DFT results

With HSE06@PBE, we obtain for a (100) slab of ordered Ga₀.₅Al₀.₅N (Pmn2₁) (9.5 Å thin film) a calculated band gap of 3.57 eV.

With HSE06, we obtain for a (100) slab of ordered Sc₀.₇₅Ga₀.₂₅N (I4/mmm) (9.0 Å thin film) a calculated band gap of 2.06 eV.

Calculations on a (100) slab of TaWSi₄ (C2/m) (12.0 Å thin film) with PBEsol yield a calculated band gap of 0.00 eV.

Calculations on ZrSnS₄ (I-4m2) with HSE06@PBE yield a calculated band gap of 1.72 eV.

Calculations on a freestanding sheet of ordered SnS₁.₈Se₀.₂ (Cm) (1L) with PBE+D3(BJ) yield a calculated band gap of 1.15 eV.

With r2SCAN, we obtain for a (001) slab of zabuyelite (Li₂CO₃) (5.6 Å thin film) a calculated band gap of 5.77 eV. Experimentally, bulk Li2CO3 (C2/c) has an optical gap of 7.5 eV (roughly, between 7.1 and 7.6 eV by the onset's assumed shape, at 295 K, by reflection electron energy loss spectroscopy).

Calculations on TiSnS₂Se₂ (P2/m) with PBE+D3(BJ) yield a calculated band gap of 0.00 eV.

Calculations on antifluorite K₂S with HSE06@PBE yield a calculated band gap of 3.22 eV.

With rVV10, we obtain for ordered MoTe₁.₅S₀.₅ (Cm) a calculated band gap of 0.56 eV.

With optB88-vdW, we obtain for Al₄PAs₂Sb (Cm) a calculated band gap of 1.06 eV.

With GLLB-SC, we obtain for Bi₂O₂Se (I4/mmm) a calculated band gap of 1.71 eV.

With PBEsol+D3(BJ), we obtain for 2H-SnS₂ (P-3m1) a calculated band gap of 1.11 eV. As measured, it has a band gap of 2.2 eV (CdI2 type, berndtite).

Calculations on a (11-20) slab of ordered Ge₀.₂₅Si₀.₇₅ (P3m1) (3.9 Å thick hydrogen-passivated film) with PBE yield a calculated band gap of 3.04 eV.

Calculations on a (100) slab of KCu₃S₂ (C2/m) (19.8 Å thin film) with BLYP yield a calculated band gap of 0.59 eV. Experiment gives bulk KCu3S2 (C2/m) a band gap of 1.46 eV (powder, UV-vis absorption).

With LDA (VWN), we obtain for a sheet of tetradymite-type Sb2SeTe2 (R-3m) (3 layers) a calculated band gap of 0.23 eV. In experiments on bulk Sb2SeTe2 (R-3m), the band gap is 0.34 eV (296 K, optical transmission).

With PBE, we obtain for LiBC (P63/mmc) a calculated band gap of 0.87 eV.

With PBE, we obtain for a (110) slab of ordered Hf₀.₅Zr₀.₅O₂ (I4₁/a) (3.6 Å thin film) a calculated band gap of 3.68 eV.

Calculations on the (0001) surface of A-type Lu2O3 (P-3m1) (17.3 Å film) with PBE yield a calculated band gap of 3.92 eV. Experimentally, bulk Lu2O3 (cubic, Ia-3) has a band gap of 5.8 eV.

With PBE0@PBE, we obtain for ordered GaSe₀.₇₅S₀.₂₅ (Cm) a calculated band gap of 2.57 eV.

Calculations on InAl₂BP₄ (Pm) with PBE yield a calculated band gap of 0.60 eV.

Calculations on a (0001) slab of hexagonal Y₂O₃ (P-3m1) (5.8 Å thin film) with r2SCAN yield a calculated band gap of 4.51 eV. When bulk Y2O3 (Ia-3) is measured, the band gap is 5.6 eV (approximate value).

Calculations on K₂TaNbO₆ (Fm-3m) with LDA yield a calculated band gap of 1.73 eV. In experiments on KTa0.5Nb0.5O3 (alloy), the band gap is 3.6 eV.

Calculations on HfZrCN (P3m1) with optB88-vdW yield a calculated band gap of 0.00 eV.

With HSEsol, we obtain for ordered Si₀.₆₂₅Ge₀.₃₇₅ (P-43m) a calculated band gap of 0.99 eV.

With HSE06@PBE, we obtain for a freestanding sheet of InGa₂Se₂S a calculated band gap of 2.58 eV.

With PBE, we obtain for AlIn₇P₆As₂ (C2) a calculated band gap of 0.45 eV.

With LDA, we obtain for a (11-20) slab of AlB2-type NbB₂ (P6/mmm) (6.2 Å thin film) a calculated band gap of 0.00 eV. Experimentally, bulk NbB2 (P6/mmm) has a band gap of 0 eV (a metal, no gap).

Calculations on Cs₄SnTeS₃ (R3m) with PBE yield a calculated band gap of 1.90 eV.

With HSE06@PBE, we obtain for a (11-20) slab of ordered Sr₀.₅Ca₀.₅Br₂ (R-3m) (10.4 Å thin film) a calculated band gap of 4.81 eV.

Calculations on a freestanding sheet of 3R-GaSe (3L) with r2SCAN yield a calculated band gap of 1.70 eV. In the lab, GaSe (R3m) shows a band gap of 3.0 eV (film, doped, 2 layers, 77 K, Scanning tunnelling spectroscopy).

With HSE06, we obtain for a (11-20) slab of ordered AlP₀.₅As₀.₅ (P3m1) (7.9 Å thin film) a calculated band gap of 2.51 eV.

Calculations on a (001) slab of PtPdTe₄ (P2₁/c) (6.6 Å thin film) with HSE06 yield a calculated band gap of 0.55 eV.